| compound | space group | case | method | V/N [Å³ per atom] | experiment |
|---|---|---|---|---|---|
| La1 Si4 Y3 | #8 | Cm order with 39% unlike pairs | PET-OMAD-S (machine-learned potential) | 22.0 | - |
| Cr6InSi | Pm-3 | - | r²SCAN | 12.5 | - |
| Pd3PtCu4 | P4/mmm | P4/mmm order with 33% unlike pairs | r2SCAN+SOC | 13.2 | - |
| Al8 Au2 Pd1 Y4 Zn1 | #8 | +1.5% uniaxial strain along [001] | GGA-PBEsol | 18.9 | - |
| Ru4 Ta3 Zn1 | #166 | - | r²SCAN | 15.1 | - |
| Cr1 Ga1 Se3 | #11 | no spin | r2SCAN+rVV10 | 20.6 | Cr1 Ga1 Se3 (Pnma): volume = 23.41 Å³/atom (diffraction) |
| As1 Cd1 In1 Te1 | #160 | - | DFT-LDA | 29.8 | - |
| C3 Ge5 Si4 | #6 | - | SevenNet-0 (machine-learned potential) | 16.8 | - |
| Pt1 Ru1 Sc2 | #225 | - | r²SCAN | 16.9 | - |
| Pd5Al2 | C2/c | - | GGA-PBEsol | 14.3 | - |
| Fe4 Ge1 P3 Sr2 | #38 | - | PET-OMat-S (machine-learned potential) | 16.8 | - |
| rocksalt cadmium telluride | #225 | - | GGA-PBEsol | 26.8 | CdTe (F-43m): volume = 34.01 Å³/atom (diffraction) |